First-principles data

According to DFT (PBEsol), YScIn2N4 [Imma, No. 74] (Imma site ordering, fraction of unlike pairs = 62%) has a ρ of 6.896 g cm⁻³, a mean nearest-neighbour distance of 2.308 Å, a unit-cell parameter a of 6.648 Å, a lattice parameter b of 9.284 Å and a unit cell dimension c of 6.547 Å.
At the rev-vdW-DF2 level, NbPtSe4 [P21/m, No. 11] shows a ρ of 7.742 g cm⁻³, a mean nearest-neighbour distance of 2.542 Å, a unit-cell parameter a of 8.450 Å, a lattice parameter b of 3.597 Å, a unit cell dimension c of 8.581 Å and a conventional unit cell angle β of 96.68 °.
According to DFT (PBEsol), HgCd2SeTe2 [Imm2] has a ρ of 6.497 g cm⁻³, a mean nearest-neighbour distance of 2.738 Å, a unit-cell parameter a of 4.520 Å, a lattice parameter b of 4.520 Å, a unit cell dimension c of 19.00 Å and an average Cd-site bond length (4 nearest neighbors) of 2.767 Å.
At the DFT (PBE) level, CrFe3 [R-3m, No. 166] (remark: not the ground state) shows a ρ of 8.334 g cm⁻³, a mean nearest-neighbour distance of 2.486 Å, a unit-cell parameter a of 2.486 Å, a unit cell dimension c of 24.52 Å and an average Fe-site bond length (12 nearest neighbors) of 2.492 Å.
At the DFT (PBE) level, HfZr3 [Pmmm, No. 47] shows a ρ of 8.137 g cm⁻³, a mean nearest-neighbour distance of 3.162 Å, a unit-cell parameter a of 3.193 Å, a lattice parameter b of 4.513 Å, a unit cell dimension c of 6.402 Å and an average Zr-site bond length (12 nearest neighbors) of 3.199 Å.
According to DFT (PBEsol), ScPb2PTe6 [Fm-3m, No. 225] has a ρ of 6.777 g cm⁻³, a mean nearest-neighbour distance of 2.855 Å, a unit-cell parameter a of 10.72 Å and an average Te-site bond length (2 nearest neighbors) of 2.679 Å.
At the DFT (PBEsol) level, MnMoC2 [P63/mmc, No. 194] (at 3 GPa) shows a ρ of 8.094 g cm⁻³, a mean nearest-neighbour distance of 2.061 Å and an average C-site bond length (6 nearest neighbors) of 2.091 Å.
At the DFT (PBE) level, zirconium monocarbide [P63/mmc, No. 194] (starting from the NiAs-type structure) shows a ρ of 6.212 g cm⁻³, a mean nearest-neighbour distance of 2.402 Å, a unit-cell parameter a of 3.302 Å, a unit cell dimension c of 5.846 Å and a d_min(Zr–any atom) of 2.402 Å. Measurements on ZrC (cubic, Fm-3m) find a density of 6.56 g/cm³ (theoretical density).
At the DFT (PBEsol) level, NaInFe4O8 [F-43m, No. 216] (remark: not the ground state) shows a ρ of 5.101 g cm⁻³, a mean nearest-neighbour distance of 2.019 Å, a unit-cell parameter a of 8.604 Å and an average Na-site bond length (4 nearest neighbors) of 2.127 Å.
At the r²SCAN+D3(BJ) level, GeSiBi2Cl2 [Pmm2, No. 25] shows a ρ of 5.331 g cm⁻³, a mean nearest-neighbour distance of 2.485 Å, a unit-cell parameter a of 3.968 Å, a lattice parameter b of 4.058 Å, a unit cell dimension c of 11.40 Å and an average Bi-site bond length (2 nearest neighbors) of 2.670 Å.
At the DFT (PBE) level, In2ScTiO6 [I4/m, No. 87] shows a ρ of 5.693 g cm⁻³, a mean nearest-neighbour distance of 2.046 Å, a unit-cell parameter a of 5.605 Å, a unit cell dimension c of 7.771 Å and an average In-site bond length (8 nearest neighbors) of 2.577 Å.
According to DFT (PBE), lanthanum yttriate [P3m1, No. 156] has a ρ of 6.018 g cm⁻³, a unit-cell parameter a of 3.812 Å and a unit cell dimension c of 6.047 Å.
At the DFT (PBE) level, GaC [P63/mmc, No. 194] shows a ρ of 5.316 g cm⁻³ and an average Ga-site bond length (5 nearest neighbors) of 2.183 Å.
At the DFT (PBE) level, LaYGa2O6 [P4/mmm, No. 123] shows a ρ of 6.602 g cm⁻³, a mean nearest-neighbour distance of 2.089 Å, a unit-cell parameter a of 3.877 Å, a unit cell dimension c of 7.750 Å and an average Ga-site bond length (6 nearest neighbors) of 1.938 Å.
According to DFT (PBE), zinc-blende boron monophosphide has a ρ of 2.954 g cm⁻³, a mean nearest-neighbour distance of 1.969 Å, a unit-cell parameter a of 4.546 Å and an average P-site bond length (4 nearest neighbors) of 1.969 Å. Experimentally, it has a density of 2.97 g/cm³ (cubic) and a = 4.538 Å (zinc blende, single crystal, 100 K, single-crystal XRD).
According to DFT (PBEsol), zirconium orthosilicate [Pmc21, No. 26] has a ρ of 3.385 g cm⁻³, a mean nearest-neighbour distance of 1.792 Å, a unit-cell parameter a of 3.740 Å, a lattice parameter b of 8.687 Å, a unit cell dimension c of 5.535 Å and an average Si-site bond length (5 nearest neighbors) of 1.756 Å. In experiments on ZrSiO4 (zircon, I41/amd), the density is 4.7 g/cm³ (mineral).